DFT results

crystal	space group	system	lab value	method	remark	result
KO₆Th₂Y	P-3m1	-	-	DFT-r2SCAN	-	shear modulus 50 GPa; Young's modulus 128 GPa
CoFe₆Pd₃	C2/m	-	-	DFT-r2SCAN	-	net magnetic moment 2.01 μB/atom
F₅Mo₂NaO₄	C2	-	-	HSE06+D3	-	calculated least direct gap 5.44 eV; density 3.37 g/cm³
NiO₂Sr	R-3	-	NiO2Sr (Cmcm): volume = 14.34 Å³/atom (diffraction)	HSEsol	-	volume 15.3 Å³/atom
O₂₄SbTi₇Zr₄	P1	neutral vacancy on the Ti sublattice	-	DFT-r2SCAN	-	change of the net moment by a vacancy 0.00 μB
SiW	P4/nmm	-	-	DFT-r2SCAN	-	bulk modulus 257 GPa
SrZr(PO4)2	P-1	-	-	DFT-r2SCAN	-	net magnetic moment 0.00 μB/atom
Sc4Zr5W2C8	C2/m	interstitial He	-	DFT-r2SCAN	-	binding energy of one added He atom -0.37 eV; volume that one added He atom takes up 3.1 Å³; change of the cell's net moment with one He atom added -2.69 μB
ClCsO₆Sb₄	P6/mmm	-	-	DFT-HSE06	-	calculated band gap 4.05 eV
Br₇H₂Mg₃Rb₃	Cmcm	-	-	r2SCAN+rVV10	-	bulk modulus 18 GPa
CdTb₂Te₄	Fd-3m	-	-	DFT-HSE06	4f levels left out	calculated least direct gap 0.57 eV
BiI₃Ra₃	Pm-3m	-	-	DFT-HSE06	-	calculated band gap 1.41 eV
Al₂BeO₄(10-10) surface	R-3	-	-	DFT-r2SCAN	-	ionization energy 6.39 eV
Ge₁₆Hf₆ScTa	Cmm2	-	-	DFT-r2SCAN	-	formation energy -0.44 eV/atom
Ga5As3S3	Pna21	(010) surface	-	r2SCAN+rVV10	-	surface energy 0.61 J/m2
GeNi₂(001) surface	P4/nmm	-	-	DFT-r2SCAN	on (001), next to Ni	barrier to splitting gaseous H2O in r2SCAN 0.95 eV; barrier to splitting adsorbed H2O in r2SCAN 1.48 eV; transition-state energy for splitting H2O in r2SCAN 0.95 eV; energy of H2O's fragments side by side in r2SCAN 0.59 eV
CoTa₂F₁₂·2H₂O	P-1	-	-	r2SCAN+rVV10	the magnetic order is undecided	net magnetic moment 0.14 μB/atom
Zn4Ta2O9	P-3c1	(0001) surface	-	DFT-r2SCAN	-	surface energy 0.80 J/m2
Sc2GaAs	Cmcm	-	-	DFT-r2SCAN	-	density 4.78 g/cm³; energy above competing phases 8 meV/atom; cohesive energy 4.57 eV/atom; states at Fermi level 0.43 per eV per atom
AsO₄V	P-1	-	-	DFT-r2SCAN	-	density 3.08 g/cm³; cohesive energy 5.11 eV/atom
N₄Sr₂TiZr	P4/nmm	-	-	HSEsol	-	net magnetic moment 0.00 μB/atom
LuAu3O6	C2/m	-	-	DFT-r2SCAN	-	shear modulus 27 GPa; Young's modulus 70 GPa
AlHfW₈	P4/m	-	-	DFT-r2SCAN	-	formation energy 0.02 eV/atom
BaCaMoO₆Sr	F-43m	-	-	DFT-HSE06	-	calculated least direct gap 3.50 eV